The 197Au Mössbauer parameters of intermetallic LaCu2Au (No. 63) was studied in r²SCAN, where its quadrupole splitting (Au) equals 2.28 mm/s, its field gradient Vzz (Au) equals 21.5 ×10²¹ V/m² and its field gradient's asymmetry (Au) equals 0.01.
Within r²SCAN, intermetallic La2Rh3Au4 (No. 69) is found to have a quadrupole coupling size (Au) of 278 MHz and a highest NQR line (Au) of 149 MHz.
Within r2SCAN with HSE06 band edges, interstitial H in BaAg2PdF6 (C2/m) (in the growth that favours it most) is found to have a formation energy with Fermi level at valence band top (charge +1) of -0.68 eV.
When Cu3NbSe4 (P-43m) is measured, the smallest direct gap is 2.45 eV (powder, optical absorption). sulvanite copper niobium selenide (No. 215) (on the r2SCAN structure) was studied in G0W0@PBE, where its computed least direct gap equals 2.81 eV.